[DFT-HSE06] TlHg3O2F3 in Cm: computed least direct gap = 3.17 eV
[DFT-r2SCAN] KIr2B2 in I4/mmm: density = 8.12 g/cm³, cohesive energy = 5.83 eV/atom, states at Fermi level = 0.24 per eV per atom
[DFT-PBE] Na2BeH4 in Fddd: net magnetic moment = 0.00 μB per atom
[r2SCAN+rVV10] LiUI6 in C2: density = 5.27 g/cm³, energy above competing phases = 7 meV/atom, cohesive energy = 3.07 eV/atom
[r2SCAN+U] MgFeMoO4 in Imma: largest atomic moment = 3.76 μB
[DFT-r2SCAN] WPt in Pmma: volume = 15.2 Å³ per atom
[DFT-r2SCAN] potassium tetraiodozincate in P21: density = 3.55 g/cm³, energy above competing phases = 13 meV/atom, cohesive energy = 2.45 eV/atom
[r2SCAN+U] MnFeO(AsO4) in C2/c: net magnetic moment = 0.00 μB per atom
[r2SCAN+rVV10] kaolinite (Al2Si2O5(OH)4): volume = 9.5 Å³ per atom [experiment: volume 9.67 Å³/atom (2 K, diffraction)]
[r2SCAN+rVV10] Li2MnSe2 in Fdd2: largest atomic moment = 4.23 μB, magnetisation = 0.00 T, lead of parallel spins over the best other order = -91 meV per magnetic atom
[DFT-r2SCAN] Heusler MnCoGa2 in Fm-3m: net magnetic moment = 1.11 μB per atom [experiment: saturation moment per atom 0.335 μB (5 K, magnetometry)]
[r2SCAN+rVV10] RbAuBr3Cl in P-1: net magnetic moment = 0.00 μB per atom
[DFT-HSE06] CsLi3S2 in C2/m: computed least direct gap = 4.21 eV
[DFT-r2SCAN] Mg2TcO4 in C2/c: largest atomic moment = 1.65 μB, magnetisation = 0.00 T, lead of parallel spins over the best other order = -75 meV per magnetic atom
[r2SCAN+U+rVV10] CsNiCl3 in Pm-3m: density = 4.17 g/cm³, energy above competing phases = 75 meV/atom
[DFT-PBE] tetragonal Mn2PtSn in I-4m2: net magnetic moment = 0.00 μB per atom
[r2SCAN+rVV10] Tl2PbSnS4 in P21: density = 6.63 g/cm³, cohesive energy = 3.48 eV/atom
[r2SCAN+rVV10] Ga(SO4)F in C2/m: computed least direct gap = 5.02 eV
[DFT-r2SCAN] Na2CaO2 in Pnma: volume = 15.2 Å³ per atom
[r2SCAN+U] tungsten(III) chloride in R-3: largest atomic moment = 1.91 μB, magnetisation = 0.00 T, lead of parallel spins over the best other order = -21 meV per magnetic atom
[DFT-HSE06] CsYZnSe3 in Cmcm: computed band gap = 3.05 eV [experiment: band gap 2.41 eV (orthorhombic, single crystal, (010) face)]
[DFT-r2SCAN] MnCoP2 in Pmn21: formation energy = -0.51 eV per atom
[DFT-PBE] Mn5Si3-type Zr5Si3: formation energy = -0.83 eV per atom [experiment: formation enthalpy -613 kJ/mol, or -0.794 eV/atom]
[DFT-r2SCAN] K2Ag3Au3S4 in P-3m1: net magnetic moment = 0.00 μB per atom